DFT results

According to PET-OMat-S (machine-learned potential), Sr₂PdO₃ in Immm (under biaxial strain of +3.6% in the (001) plane) has a strain energy of 23.06 meV/atom and an average in-plane stress (tensile positive) of 6.041 GPa.

According to GW (G0W0@PBE), Na₃LiS₄ in P3̄m1 has a calculated direct band gap of 2.934 eV.

According to PBE, PdF₂ (palladium(II) fluoride) in I4₁/amd (same cell size and shape as PdO₂) (remark: doubtful) has a density of states within about 0.2 eV of the Fermi energy of 0.676 states/eV per atom.

According to MACE-MPA-0 (machine-learned potential), V₂SnSiO₈ in Imm2 has a wavenumber of the lowest-lying optical phonon at the Brillouin zone centre (negative if imaginary) of 98.08 cm^-1.

At the r2SCAN level, LiCaBr3 in Pm-3m shows a calculated electronic band gap of 3.7 eV.

At the HSE06 level, K2TaBiO6 in Fm-3m shows a calculated electronic band gap of 2.1 eV.

According to PBE+D3(BJ), TaW₃S₇Se in P3m1 ([11̄00], [0001] shear strain component = +3%) has an average distance from each atom to its closest neighbor of 2.432 Å, a minimum first-shell distance around Ta of 2.445 Å and a d_max from Ta to its first coordination shell of 2.449 Å.

At the PBEsol level, cubic cesium iodide (under biaxial strain of -1.2% in the (110) plane) shows a strain energy of 1.167 meV/atom and an average in-plane stress (tensile positive) of -0.342 GPa.

According to PBE, a sheet of GeBiSbTe4 (+1% uniaxial strain in its plane, at right angles to a shortest lattice vector) has a directionally averaged hole effective mass (harmonic mean) of 0.609 m_0, a strain energy of 0.508 meV/atom and a σ2D (uniaxial, tensile positive) of 0.796 N/m.

According to PBE, WTiO4 in Cmmm has a formation energy of -2.4 eV per atom.

At the PBE+D3 level, cubic perovskite lanthanum aluminate shows an average electron effective mass of 0.55 m_0.

At the PBE level, Ti₂MoCN₂ in Imm2 (same cell size and shape as Ti₂HfCN₂) shows a density of states within about 0.2 eV of the Fermi energy of 0.442 states/eV per atom.

At the GW (G0W0@PBE) level, InGa₃Te₂Se₂ in P3m1 (under biaxial strain of -2.4% in the (0001) plane) shows a calculated electronic band gap of 1.2 eV.

According to PET-OMAD-S (machine-learned potential), TiNbAl₄ in Amm2 (remark: without LO-TO splitting) has a maximum zone-center phonon frequency (no LO-TO splitting) of 346 cm^-1.

According to PBEsol, ZrCuPb2 in P4/nmm (+2.4% biaxial strain in the (001) plane) (remark: doubtful) has a strain energy of 10.07 meV/atom.

At the PET-OMat-S (machine-learned potential) level, FeV₂NbO₈ in C2/m (remark: not the ground state) shows a mean atomic volume of 11 Å^3/atom.

At the PBEsol level, Ru₂GeSi in P2₁ shows a calculated direct band gap of 0.278 eV. As measured, RuSi0.5Ge0.5 (alloy, P213) has a band gap of 0.2 eV (electrical transport).

At the PBE+D3(BJ) level, Zr₅AsPTe₄ in R3m shows a lattice parameter along the a axis of 3.794 Å, a cell length c of 60.91 Å, a D_calc of 7.038 g/cm³, an average distance from each atom to its closest neighbor of 2.744 Å, a minimum first-shell distance around Zr of 2.575 Å and a d_max from Zr to its first coordination shell of 2.959 Å.

At the PBE level, α-GaAsO4 in P3121 (+2% biaxial strain in the (0001) plane) shows a strain along the (0001) plane normal of -1.076 %.

At the PBEsol level, NaLiAu₂Ge₂ in Imm2 (under biaxial strain of +2.4% in the (100) plane) shows a mean atomic volume of 19 Å^3/atom.

At the r2SCAN level, Au₂CuInSn₄ in P2/m (uniaxial strain ε = +0.75% along [100]) shows a mean atomic volume of 24 Å^3/atom.

At the CHGNet 0.3.0 (machine-learned potential) level, Sr2GeMnO6 in P-3m1 (remark: not the ground state) shows a wavenumber of the lowest-lying optical phonon at the Brillouin zone centre (negative if imaginary) of 36.88 cm^-1.

According to vdW-DF-cx, InAlPCl in R3m has a mean atomic volume of 23 Å^3/atom.

According to r2SCAN, Zr₁₀Al₃Sb₃ in P6̄2m has a density of states within about 0.4 eV of the Fermi energy of 0.560 states/eV per atom.

At the SevenNet-0 (machine-learned potential) level, A15 V₃Pb in Pm3̄n (uniaxial strain ε = -1.6% along [111]) shows a strain energy of 0.794 meV/atom and a uniaxial stress (tension positive) of -1.005 GPa.

According to SevenNet-0 (machine-learned potential), In₄TeSeS₂ in Fmm2 has a formation energy of -0.4 eV per atom.

At the SCAN level, Pt (platinum) shows a density of states within about 0.2 eV of the Fermi energy of 1.619 states/eV per atom, a mean Fermi velocity ⟨vF⟩ of 4.678 10⁵ m/s, a GH of 40.28 GPa, a Hill-averaged Young's modulus of 115.6 GPa, an elastic constant C11 of 349.3 GPa and an elastic constant C12 of 268.1 GPa. Experimentally, it has a shear modulus of 61 GPa (polycrystal, 291 K, pure, cast), a Young's modulus of 170 GPa (fcc), a C11 of 346.7 GPa (fcc, 298 K) and a C12 of 251 GPa (fcc).

At the LDA level, ZnO (zinc oxide) in P4/mmm (under biaxial strain of -1% in the (001) plane) shows a strain energy of 5.171 meV/atom and an average in-plane stress (tensile positive) of -6.388 GPa.

At the PBEsol level, BaFe₂HfO₆ in R3 (-3.6% biaxial (0001) strain at constant perpendicular cell length) shows an average distance from each atom to its closest neighbor of 1.992 Å, a minimum first-shell distance around Ba of 2.543 Å and a d_max from Ba to its first coordination shell of 2.728 Å.

At the PET-OMAD-S (machine-learned potential) level, Hf3Si3N8 in R3 (+1.12% shear strain between [0001] and [1-100]) shows a strain energy of 0.365 meV/atom and a shear stress τ of 0.891 GPa.

According to LDA, MgZnF₄ in Cmmm has a formation energy of -3.1 eV per atom.

According to rev-vdW-DF2, Ge₂Si₃C₅ in R3m has a density of states within about 0.2 eV of the Fermi energy of 0.126 states/eV per atom.